Simulation summary

Task: estimate the GFN1-xTB (tight binding) result for AlAs (+0.8% axial strain in the [001] direction) (remark: without LO-TO splitting).
Answer: ω_max(Γ) 337 cm^-1
Experiment gives unstrained AlAs (zinc blende, F-43m) a highest zone-centre phonon of 363 cm⁻¹ (Raman).

Task: estimate the PBEsol result for ScAgO2 in P63/mmc (remark: without LO-TO splitting).
Answer: ω_max(Γ) 672 cm^-1

Q: What does PBEsol give for MgNi2Sn in Fm-3m (remark: without LO-TO splitting)?
A: The ω_max(Γ) is 290 cm^-1.

Q: What does PBEsol give for hexagonal Li3P in P63/mmc ((0001) biaxial strain, ε = +1%) (remark: without LO-TO splitting)?
A: The ω_max(Γ) is 492 cm^-1.

Q: What does PBEsol give for KLiTe in P4/nmm (-1% axial strain in the [001] direction) (remark: without LO-TO splitting)?
A: The ω_max(Γ) is 337 cm^-1.

Q: What does LDA give for CaCu5 in P6/mmm (same cell size and shape as SrCu5) (remark: without LO-TO splitting)?
A: The ω_max(Γ) is 265 cm^-1.

Task: estimate the PBEsol result for antiperovskite BiCa3N (remark: without LO-TO splitting).
Answer: ω_max(Γ) 303 cm^-1

Q: What does LDA give for hcp Mg in P63/mmc (at 1 GPa) (remark: without LO-TO splitting)?
A: The ω_max(Γ) is 271 cm^-1.
Measurements on Mg (hcp, P63/mmc) at ambient pressure find a highest zone-centre phonon of 7.23 THz (290 K, Γ3+ mode, from force-constant fit to measured phonon data).

Task: estimate the PBEsol result for half-Heusler TiCoSb in F-43m (-1.2% biaxial strain in the (001) plane) (remark: without LO-TO splitting).
Answer: ω_max(Γ) 275 cm^-1
Experimentally, unstrained TiCoSb (half-Heusler, F-43m) has a highest zone-centre phonon of 264 cm⁻¹ (300 K, Raman spectroscopy).

Q: What does PET-OMAD-S (machine-learned potential) give for GePbSeTe in R3m (remark: without LO-TO splitting)?
A: The ω_max(Γ) is 153 cm^-1.

Task: estimate the PBEsol result for rhombohedral AlLaO3 (at 6 gigapascals) (remark: without LO-TO splitting).
Answer: ω_max(Γ) 790 cm^-1

Task: estimate the PBEsol result for hexagonal CW (at 7.5 gigapascals) (remark: without LO-TO splitting).
Answer: ω_max(Γ) 638 cm^-1

Task: estimate the PBEsol result for half-Heusler PtSbSc in F-43m (remark: without LO-TO splitting).
Answer: ω_max(Γ) 228 cm^-1

Q: What does PET-OMat-S (machine-learned potential) give for TiF2 in Fm-3m (remark: without LO-TO splitting)?
A: The ω_max(Γ) is 326 cm^-1.

Q: What does MACE-MPA-0 (machine-learned potential) give for C4Nb2TaTi in P4/mmm (remark: without LO-TO splitting)?
A: The ω_max(Γ) is 568 cm^-1.

Q: What does PBEsol give for Al3CoNiPt in P4mm (remark: without LO-TO splitting)?
A: The ω_max(Γ) is 367 cm^-1.